First-principles data

| formula | symmetry | system | functional | result | measured |
|---|---|---|---|---|---|
| TiHfCAs | P3m1 | - | revPBE | density of states within about 0.2 eV of the Fermi energy 0.735 states/eV per atom; average band velocity magnitude at E_F 2.646 10⁵ m/s | - |
| InGaSb2N4 | I-4 | on the lattice of InGaAl2N4 | PBEsol | density of states within about 0.2 eV of the Fermi energy 0.421 states/eV per atom | - |
| bcc Mo | - | biaxially strained by +0.8% in the (001) plane | r2SCAN | density of states within about 0.2 eV of the Fermi energy 0.569 states/eV per atom; average band velocity magnitude at E_F 8.192 10⁵ m/s; ħω_p (directional average) 8.538 eV; basal-plane Drude plasma energy ħω_p 8.524 eV; unscreened plasma frequency along c 8.567 eV; ρ × λ (directional average) 6.344 10⁻¹⁶ Ω m² | Mo (Im-3m): product of resistivity and mean free path = 7.7 10⁻¹⁶ Ω m² (film, 295 K, by Fuchs' model, Fuchs-Sondheimer fit of resistivity against thickness); unstrained Mo (Im-3m): plasma energy = 7.5 eV, plasma energy = 5.78 eV (from infrared Drude fit, optical) |
| HfZrCN | P4/mmm | - | PBE+SOC | density of states within about 0.2 eV of the Fermi energy 0.234 states/eV per atom; average band velocity magnitude at E_F 8.471 10⁵ m/s | - |